Simulation summary

Q: What does PBE give for tetragonal Ti2Cu3 in P4/nmm, tetragonal?
A: The formation enthalpy is -0.1 eV per atom.
Experiment gives it a formation enthalpy of -46.8 kJ/mol (calorimetry).

Q: What does r2SCAN+U give for Ca2Fe3O8 in P-1?
A: The formation enthalpy is -2.0 eV per atom.

Task: estimate the r2SCAN result for monoclinic Ba2CoAs2 in C2/m, monoclinic.
Answer: formation enthalpy -0.9 eV per atom

Q: What does r2SCAN give for cubic LiCaP in F-43m, cubic?
A: The formation enthalpy is -0.9 eV per atom.

Task: estimate the HSE06 result for cubic TlTaF6 in Fm-3m, cubic.
Answer: formation enthalpy -3.1 eV per atom

Q: What does r2SCAN give for monoclinic V5IrSi2 in C2, monoclinic?
A: The formation enthalpy is -0.6 eV per atom.

Task: estimate the r2SCAN result for CuMg4Ni2O8 in P-1.
Answer: formation enthalpy -2.0 eV per atom

Q: What does r2SCAN give for Lu2Co15Cu2 in R-3m?
A: The formation enthalpy is -0.1 eV per atom.

Task: estimate the r2SCAN+U result for Rb3FeF6 in Fm-3m.
Answer: formation enthalpy -2.9 eV per atom

Q: What does PBEsol give for Ta2Cr3Fe in P63/mmc?
A: The formation enthalpy is -0.1 eV per atom.

Task: estimate the r2SCAN+rVV10 result for orthorhombic AgPb2BiSe4 in Cmmm, orthorhombic.
Answer: formation enthalpy -0.5 eV per atom

Task: estimate the r2SCAN result for triclinic BaLaZnRuO6 in P1, triclinic.
Answer: formation enthalpy -2.4 eV per atom

Q: What does PBE give for Gd2CO in I41/amd?
A: The formation enthalpy is -1.6 eV per atom.

Task: estimate the r2SCAN+rVV10 result for orthorhombic Na2ZnSe2 in Ibam, orthorhombic.
Answer: formation enthalpy -1.1 eV per atom

Q: What does PBE give for BaPd5 in P6/mmm?
A: The formation enthalpy is -0.3 eV per atom.

Q: What does r2SCAN give for rhombohedral CsNaCd3S4 in R3m, rhombohedral?
A: The formation enthalpy is -1.0 eV per atom.

Task: estimate the r2SCAN result for monoclinic Th2Co9Ni8 in C2/m, monoclinic.
Answer: formation enthalpy -0.2 eV per atom

Q: What does PBEsol give for alpha-NaAlO2 in R-3m, rhombohedral?
A: The formation enthalpy is -2.6 eV per atom.
In the lab, NaAlO2 (Pna21) shows a formation enthalpy of -273 kcal/mol (298 K).

Task: estimate the PBE result for rhombohedral ScInF6 in R-3, rhombohedral.
Answer: formation enthalpy -3.2 eV per atom

Task: estimate the PBE result for cubic K2LiScH6 in Fm-3m, cubic.
Answer: formation enthalpy -0.3 eV per atom

Task: estimate the r2SCAN result for hexagonal Th2OsSi3 in P6/mmm, hexagonal.
Answer: formation enthalpy -0.8 eV per atom

Task: estimate the r2SCAN result for orthorhombic PtBi2 in Pnnm, orthorhombic.
Answer: formation enthalpy -0.3 eV per atom

Q: What does PBE give for hexagonal LiAl in P63/mmc, hexagonal?
A: The formation enthalpy is -0.1 eV per atom.
Experiment gives LiAl (Fd-3m) a formation enthalpy of -13 kcal/mol (298 K).

Task: estimate the r2SCAN result for Pb3Br2F4 in I4/mmm.
Answer: formation enthalpy -2.1 eV per atom